Crystal	Space group	System	Method	V/N [Å³/atom]	experimental value
tetragonal dimolybdenum nitride	-	ε_[110] = +2.4%, uniaxial	MS1	12.0	unstrained Mo2N (I41/amd): volume 11.76 Å³/atom (diffraction)
H4Hg2As2BrCl	Pmm2	-	MACE-MPA-0+D3(BJ) (machine-learned potential)	22.1	-
BiSb3Te6	C2/m	ordered C2/m structure with 37% unlike-atom pairs	PET-OMat-S (machine-learned potential)	33.7	-
NbWTi4Si2C8	Pm	-	PET-OMat-S (machine-learned potential)	12.7	-
YTaN2O	P4mm	pressurized to 2.5 GPa	GGA-PBEsol	13.0	-
MnAgGa2Te4	I-42m	-	GGA-PBEsol	29.9	-
SrCu2GeO4	P3221	-	GGA-PBEsol	12.7	-
CoNi3	P4/nmm	-	GGA-PBEsol	10.4	-
SrPbO3	R-3c	-	LAK	15.3	SrPbO3 (Pnma): volume 14.54 Å³/atom (diffraction)
TaPd	P4/mmm	-	HSE12s	16.0	-
Np (neptunium)	P4/nmm	(001)-plane biaxial strain: +3.6%	SOGGA11	16.9	unstrained Np (Pnma): volume 19.22 Å³/atom (diffraction)
BaAgInGa2	Imm2	-	r²SCAN	24.6	-
D0a MoNi3	-	(010)-plane biaxial strain: +1.2%	r²SCAN	11.7	unstrained MoNi3 (Pmmn): volume 11.90 Å³/atom (diffraction)
SiGe	P-4m2	-	PET-OMat-S (machine-learned potential)	22.0	-
InGaAl3Sb5	R3m	+1.5% biaxial strain in the (0001) plane	GGA-PBEsol	30.9	-
MgAg5Al4	P4/mmm	-	GGA-PBEsol	16.5	-
Sc4CGa2	I4/mmm	-	SevenNet-0 (machine-learned potential)	20.1	-
CaPdRuGe2	I-4m2	-	r²SCAN	18.2	-
C4Br2F6Te	C2/c	-	HSE06+D3(BJ)	18.6	-
Mg2Cd3SeTe4	Cm	-	PET-MAD-S 1.6 (machine-learned potential)	33.2	-
Fe2CoMn3	P2/m	(010)-plane biaxial strain: -0.5%	CHGNet 0.3.0 (machine-learned potential)	10.5	-
LaSc3O6	Imm2	-	SevenNet-0+D3(BJ) (machine-learned potential)	12.5	-
Ni3Te2	Cmcm	-	GGA-PBEsol	15.9	Ni3Te2 (P21/m): volume 17.41 Å³/atom (diffraction)
Zr2ScNi3	Immm	-	GGA-PBEsol	15.9	-
Ni2SnCuIn2	P-6m2	-	HSE06	17.3	-
Sc8ZrC6	R-3	pressurized to 1.5 GPa	GGA-PBEsol	15.6	-
Sr4SbAsBr2	P21/m	-	PET-OMat-S (machine-learned potential)	36.1	-
CsRbK2Pt2Te4	C2	(010)-plane biaxial strain: -0.5%	GGA-PBEsol	33.6	-
ZrHfSe2Te2	P2/m	ε_[100] = +1.5%, uniaxial	r2SCAN+rVV10	28.8	-
TaRu2	P6422	at 2 GPa	r²SCAN	15.2	-
ScCr2Ge2	I4/mmm	(001)-plane biaxial strain: -1%	SOGGA	15.3	-
CuGaSi2O6	R3	(0001)-plane biaxial strain: +1%	LDA	8.8	-